First-principles data

## BiSbI4Cl2 (space group C2/m)
r2SCAN+D4 results
DOS effective mass of electrons mde: 1.35 m_0
smallest splitting between the lowest and next conduction bands near the conduction band minimum: 1.18 eV
electron effective mass in the lightest direction: 0.13 m_0
heaviest principal electron mass: 14.91 m_0
energy separation to the next conduction band at the CBM: 1.28 eV
m*_DOS,h: 2.13 m_0

## tetragonal H4MgNa2 (space group I4/mmm)
DD-r2SCANH results
energy by which the lowest direct gap exceeds the band gap with the DD-r2SCANH functional: 0.54 eV

## rhombohedral AgO3V (space group R3c)
hybrid DFT (HSE06) results
calculated direct gap Eg^dir: 2.92 eV

## PbZrO3 (space group R3c)
at 0 K, r2SCAN results
max. clamped EO coefficient rij: 14.14 pm/V
maximum n³r (clamped): 175.6 pm/V
n³r^S/ε in the optimum orientation (ε ∥ applied field): 4.72 pm/V

## Cs2HgS2 (space group Ibam)
r2SCAN+rVV10 results
ρ: 5.06 g/cm³
formation energy with respect to competing phases: 39 meV per atom
crystal binding energy relative to isolated atoms: 2.70 eV per atom

## tetragonal B2C2Tm (space group I4/mcm)
DFT (r2SCAN) results
ρ: 7.25 g/cm³
total DOS at the Fermi energy: 0.155 per eV per atom

## hexagonal CsLuO2 (space group P63/mmc), temperature: 300
Boltzmann equation in PET-MAD (on a structure that the potential relaxed and DFT didn't) results
average phonon thermal conductivity at room temperature from Boltzmann transport with an ML potential: 8.00 W m-1 K-1
κL along the highest-κL direction (BTE, MLIP, 300 K): 9.60 W m-1 K-1
phonon thermal conductivity κph in the direction where it is lowest, from the Boltzmann equation with an ML potential at room temperature: 4.90 W m-1 K-1
κL,max/κL,min at room temperature (MLIP, BTE): 1.96
isotopically pure mean κL at room temperature (MLIP, BTE): 8.00 W m-1 K-1
MLIP-predicted mean relative line width of the phonon modes at room temperature from the Peierls-Boltzmann equation: 2.4 %

## cubic CdNaSb (space group F-43m), temperature: 300, mass of: Na, mass: 6.9
Boltzmann equation in r2SCAN, with Na's mass set to 6.9 results
r2SCAN Boltzmann-transport lattice thermal conductivity κ_lat at room temperature, averaged over x, y and z, with the mass of one element artificially changed: 2.13 W m-1 K-1
maximum directional κL at room temperature from the r2SCAN phonon Boltzmann transport equation with one element's mass modified: 2.13 W m-1 K-1
r2SCAN BTE phonon thermal conductivity κph in the direction of poorest heat conduction at room temperature, with one element assigned a different mass: 2.13 W m-1 K-1
ratio of maximum to minimum directional lattice thermal conductivity at room temperature from the Boltzmann transport equation with r2SCAN and an altered atomic mass for one element: 1.00
orientationally averaged lattice thermal conductivity κl at room temperature with monoisotopic elements and mass substitution on one species (Peierls–Boltzmann equation, r2SCAN): 2.14 W m-1 K-1
average frequency-normalised phonon broadening at room temperature from Boltzmann transport in r2SCAN with a modified mass for one element: 2.2 %

## cubic Al2PdRu (space group Fm-3m)
linear response in PBEsol results
electron-phonon interaction constant λ: 0.20

## hexagonal AgSnZr (space group P63mc)
DFT (PBEsol) results
formation energy per atom: -0.35 eV per atom

## monoclinic NbO2 (space group P21/c)
DFT (r2SCAN) results
formation energy per atom: -2.79 eV per atom
measured: NbO2 (I41/a): formation enthalpy -796 kJ/mol (298 K, thermochemical tables)

## cubic CuLi2Si (space group F-43m)
DFT (PBEsol) results
magnetic moment: 0.00 μB per atom

## orthorhombic AlBrO (space group Pca21)
r2SCAN+rVV10 results
frequency of the highest optical mode at q = 0 neglecting LO–TO splitting: 758 cm⁻¹
position of the strongest Raman peak between 120 and 400 cm⁻¹: 168 cm⁻¹
Raman efficiency of the most intense line between 120 and 400 cm⁻¹: 146.1 10⁻⁹ per cm and steradian
total Raman scattering efficiency in the 120–400 cm⁻¹ range (excluding LO modes): 173.9 10⁻⁹ per cm and steradian
integrated intensity of the strongest Raman peak between 120 and 400 cm⁻¹ relative to the whole spectrum: 55 %

## cubic AlIrLiPt (space group F-43m)
DFT (r2SCAN) results
room-temperature resistivity: 2.3 μΩ-cm

## cubic AuBiZr6 (space group Pm-3)
isotropic Eliashberg theory in PBEsol results
superconducting critical temperature Tc from the isotropic Eliashberg equations: 0.4 K

## K2Si4O9 (space group P212121)
DFT (r2SCAN) results
ion-clamped dielectric constant: 2.42
lowest optic-mode frequency ω_opt,min: 50 cm⁻¹
highest zone-centre vibrational frequency including the LO shift: 1171 cm⁻¹
1/ε∞ − 1/ε_0: 0.270